1. BiSbSeTe2 (space group R3m): r2SCAN+D3(BJ) theoretical band gap Eg 0.38 eV
2. beta-Si3N4(0001) surface, 5.9 Å film: HSE theoretical band gap Eg 3.57 eV [experiment: bulk Si3N4 (amorphous): band gap 5.0 eV (298 K)]
3. B2NP (space group P3m1, #156): HSE06@PBE theoretical band gap Eg 1.06 eV
4. alpha-quartz GeO2(0001) surface (space group P3121, #152), 5.8 Å film: HSEsol theoretical band gap Eg 3.43 eV [experiment: bulk GeO2 (hexagonal, quartz type, P3121): band gap 6.6 eV]
5. chalcopyrite CuInSe2(110) surface (space group I-42d, #122), 6.2 Å film: HSEsol theoretical band gap Eg 1.63 eV [experiment: bulk CuInSe2 (chalcopyrite, I-42d): band gap 1.04 eV (single crystal, 300 K, spectroscopic ellipsometry)]
6. GeSSe (space group Pc, #7): PBE0@PBE theoretical band gap Eg 3.00 eV
7. Sb2O2BrI (space group P4mm, #99): HSE theoretical band gap Eg 1.93 eV
8. Zr2TiSiO8 (space group I-4m2, #119): GW (G0W0 from PBE) theoretical band gap Eg 5.62 eV